Computed values

SevenNet-0 (machine-learned potential) gives WMo (Cmme) (-1.6% biaxial strain in the (001) plane) (remark: without LO-TO splitting) a highest optical phonon frequency at Γ of 183 cm⁻¹.
PBE+D3(BJ) gives 2H-SnS<sub>2</sub> (+0.5% isotropic strain within the (0001) plane) (remark: without LO-TO splitting) a highest optical phonon frequency at Γ of 327 cm⁻¹. Experiment gives unstrained SnS2 (P-3m1) a highest zone-centre phonon of 339 cm⁻¹ (single crystal, room-temperature far-infrared reflectivity).
GGA-PBE predicts that CdHgTe2 (P3m1) (+1% uniaxial strain along [11-20]) (remark: without LO-TO splitting) has a highest optical phonon frequency at Γ of 133 cm⁻¹.
GGA-PBE predicts that Zn2SeTe (P3m1) (remark: without LO-TO splitting) has a highest optical phonon frequency at Γ of 199 cm⁻¹.
SevenNet-l3i5+D3(BJ) (machine-learned potential) gives InGaY<sub>2</sub>N<sub>4</sub> (P-42m) (remark: without LO-TO splitting) a highest optical phonon frequency at Γ of 607 cm⁻¹.
GGA-PBE predicts that BaCaHf2O6 (P4/mmm) (remark: without LO-TO splitting) has a highest optical phonon frequency at Γ of 789 cm⁻¹.
PET-MAD-S 1.6+D3(BJ) (machine-learned potential) predicts that a sheet of HfSTe (+1.5% biaxial strain in its plane) (remark: without LO-TO splitting) has a highest optical phonon frequency at Γ of 296 cm⁻¹.
GGA-PBE predicts that MgPb<sub>2</sub>S<sub>2</sub>Se (Immm) (-1.2% isotropic strain within the (001) plane) (remark: without LO-TO splitting) has a highest optical phonon frequency at Γ of 206 cm⁻¹.
MACE-MPA-0 (machine-learned potential) predicts that Mg<sub>2</sub>SnGeO<sub>6</sub> (R3) (remark: without LO-TO splitting) has a highest optical phonon frequency at Γ of 638 cm⁻¹.
PW91 gives 2H-SiGe (under uniaxial strain of -4.5% in the [11-20] direction) (remark: without LO-TO splitting) a highest optical phonon frequency at Γ of 411 cm⁻¹. As measured, Si0.5Ge0.5 (diamond-type random alloy, Fd-3m) has a highest zone-centre phonon of 490 cm⁻¹ (film, 300 K, Raman scattering).
SevenNet-0 (machine-learned potential) predicts that InGaSTe (Fmmm) (remark: without LO-TO splitting) has a highest optical phonon frequency at Γ of 297 cm⁻¹.
GGA-PBE predicts that CaAuAs (P63/mmc) (remark: without LO-TO splitting) has a highest optical phonon frequency at Γ of 212 cm⁻¹.
PET-OMAD-S (machine-learned potential) gives B<sub>5</sub>AlSb<sub>6</sub> (P3m1) (remark: without LO-TO splitting) a highest optical phonon frequency at Γ of 593 cm⁻¹.
PET-OMAD-S (machine-learned potential) predicts that K<sub>3</sub>SbS<sub>3</sub> (R3c) (remark: without LO-TO splitting) has a highest optical phonon frequency at Γ of 320 cm⁻¹.
GGA-PBEsol predicts that Zn<sub>8</sub>S<sub>5</sub>Se<sub>3</sub> (P3m1) (remark: without LO-TO splitting) has a highest optical phonon frequency at Γ of 334 cm⁻¹.
GGA-PBEsol predicts that wurtzite BAs (P63mc) (remark: without LO-TO splitting) has a highest optical phonon frequency at Γ of 701 cm⁻¹. In the lab, BAs (zinc blende, F-43m) shows a highest zone-centre phonon of 698 cm⁻¹ (single crystal, 294 K, Raman spectroscopy).
SevenNet-0 (machine-learned potential) predicts that Al<sub>2</sub>AsSb (R3m) (+2.4% (10-10) biaxial strain, out-of-plane dimension fixed) (remark: without LO-TO splitting) has a highest optical phonon frequency at Γ of 285 cm⁻¹.
r²SCAN gives Hg<sub>4</sub>SSe<sub>2</sub>Te (P3m1) (remark: without LO-TO splitting) a highest optical phonon frequency at Γ of 241 cm⁻¹.
DFT-LDA gives GaAl<sub>3</sub>N<sub>4</sub> (P3m1) (under uniaxial strain of +1.6% in the [0001] direction) (remark: without LO-TO splitting) a highest optical phonon frequency at Γ of 812 cm⁻¹.
GGA-PBE gives Ga<sub>2</sub>AlNAs<sub>2</sub> (Pm) (remark: without LO-TO splitting) a highest optical phonon frequency at Γ of 527 cm⁻¹.
GGA-PBEsol predicts that InGaS3 (C2/m) (remark: without LO-TO splitting) has a highest optical phonon frequency at Γ of 358 cm⁻¹.
GGA-PBEsol gives AuAgCd<sub>2</sub> (Fm-3m) (lattice parameters set to AuAgZn<sub>2</sub> values) (remark: without LO-TO splitting) a highest optical phonon frequency at Γ of 205 cm⁻¹.
GGA-PBEsol gives BaBrI (F-43m) (at 4 gigapascals) (remark: without LO-TO splitting) a highest optical phonon frequency at Γ of 121 cm⁻¹.
EAM (force field) predicts that FePt<sub>2</sub>Au (P4/mmm) (remark: not the ground state; without LO-TO splitting) has a highest optical phonon frequency at Γ of 197 cm⁻¹.